DFT results

MoAuN (P4/nmm); r2SCAN; net magnetization 0.0 μB per atom
AlMgGeN3 (P6_1); r2SCAN; net magnetization 0.0 μB per atom
Cu5O4F (C2/c); r2SCAN; mass per unit volume 6.03 g cm⁻³; formation energy ΔE_cp relative to the most competing phases 69 meV per atom; cohesive energy 4.00 eV atom⁻¹
HgNaP(0001) surface (P6_3/mmc); r2SCAN; surface energy γ 0.4 J m⁻²
Pb5NiHo (Pm); r2SCAN; E_f -0.2 eV atom⁻¹
Co5Al4 (I4/mmm); r2SCAN; shear modulus of elasticity 104 GPa; Young's modulus 260 GPa
potassium fluoride (F-43m); r2SCAN; mass per unit volume 1.91 g cm⁻³; cohesive energy 3.66 eV atom⁻¹; vs measured: KF (Fm-3m): cohesive energy = 731 kJ/mol (heats of formation); KF (carobbiite, Fm-3m): density = 2.48 g/cm³
Ru2BaO7 (Ama2); r2SCAN; energy of the lowest non-altermagnetic order relative to the lowest altermagnetic order -91.2 meV per magnetic atom
CrMnAsF (P2/m); r²SCAN+rVV10; V/N 15 Å3/atom
WNbGaS5 (P3); r²SCAN+rVV10; V/N 20 Å3/atom
RuMn22B6 (Cm); r2SCAN; highest magnetic moment on any atom 3.62 Bohr magnetons; volume magnetization μ_0M 0.29 T; absolute value of the spin polarization at E_F 50 %
RhMg (P4/nmm), non-spin-polarized; r2SCAN; theoretical band gap 0.0 eV
Ga2Co3Mn6Ti6Si (P-3m1); r2SCAN; bulk modulus 118 GPa
CeHSe (I4_1md); r2SCAN; E_f -1.6 eV atom⁻¹
Pt3Y2Si (P2_1); r2SCAN; mass per unit volume 11.37 g cm⁻³; formation energy ΔE_cp relative to the most competing phases 37 meV per atom; cohesive energy 6.26 eV atom⁻¹; total density of states (TDOS) at E_F 0.26 per eV per atom
aluminum diboride (P6/mmm), non-spin-polarized; r2SCAN; mass per unit volume 3.18 g cm⁻³; cohesive energy 5.37 eV atom⁻¹; total density of states (TDOS) at E_F 0.116 per eV per atom; vs measured: AlB2 (P6/mmm): density = 3.2 g/cm³ (specific gravity)
Cu2O3 (C2/c), double counting: following, bands: pbesol, kelvin: 600; PBEsol+DMFT at 600 K, paramagnetic; DMFT long-time local moment along one axis in the paramagnetic state, maximum over sites 0.86 Bohr magnetons; largest equal-time local moment along one axis in DMFT 0.94 Bohr magnetons
AuGe (P6_3/mmc), non-spin-polarized; r2SCAN; V/N 20 Å3/atom
tungsten(VI) oxide (P6mm); r²SCAN+U; E_f -2.2 eV atom⁻¹; vs measured: WO3 (P21/c): formation enthalpy = -195.7 kcal/mol (298 K)
ZnScPS (P3m1); r²SCAN+rVV10; mass per unit volume 3.76 g cm⁻³; formation energy ΔE_cp relative to the most competing phases 27 meV per atom; cohesive energy 4.45 eV atom⁻¹
ringwoodite (magnesium orthosilicate), (110) slab; r2SCAN; surface energy γ 1.9 J m⁻²
PaBiCl8(201) surface (Pnma); r²SCAN+rVV10; surface energy γ 0.1 J m⁻²
MoCu2O5 (Cmce); r²SCAN+U; bulk modulus 50 GPa
ZnS (P42/mnm); r²SCAN+rVV10; V/N 20 Å3/atom; vs measured: ZnS (P63mc): volume = 19.81 Å³/atom (diffraction)